Ga4Al3Sb4As3 [Imm2, No. 44] | HSE12 | calculated E_g: 1.41 eV
HgMoIr2 [P4/mmm, No. 123] | GW (G₀W₀@PBEsol) | calculated E_g: 0.00 eV
CdIn2S4 [R-3m, No. 166] | HSE06+D3 | calculated E_g: 1.54 eV [experiment: CdIn2S4 (thiospinel, Fd-3m): band gap = 2.3 eV (powder, UV-vis/NIR diffuse reflectance)]
AgCdInSe3 [Cc, No. 9] | TPSSh | calculated E_g: 0.73 eV
C6H6O7 [P212121, No. 19], P = 1.5 GPa | GW (G₀W₀@r2SCAN) | calculated E_g: 7.89 eV
Hf3Ta3Si4 [Amm2, No. 38], -1% axial strain in the [100] direction | DFT (PBEsol) | calculated E_g: 0.00 eV
Sn4SiGe3 [Pmm2] | HSE06 hybrid DFT | calculated E_g: 0.00 eV
C5H9F4Hg2NO2 [P1, No. 1] | rVV10 | calculated E_g: 2.07 eV
YScSe2O6F2 [Pm] | RS-DDH | calculated E_g: 6.40 eV
CH8N4O4Se [P-1], on the lattice of CH8N4O4S | HSE06+D3(BJ) | calculated E_g: 6.13 eV
low cristobalite (SiO2), +1.5% shear deformation between [001] and [110] | rSCAN | calculated E_g: 6.32 eV [experiment: unstrained SiO2 (phase not stated): band gap = 9.0 eV (300 K)]
AgCu2Bi4 [R-3m, No. 166], P = 3 GPa | HSE06 hybrid DFT | calculated E_g: 0.00 eV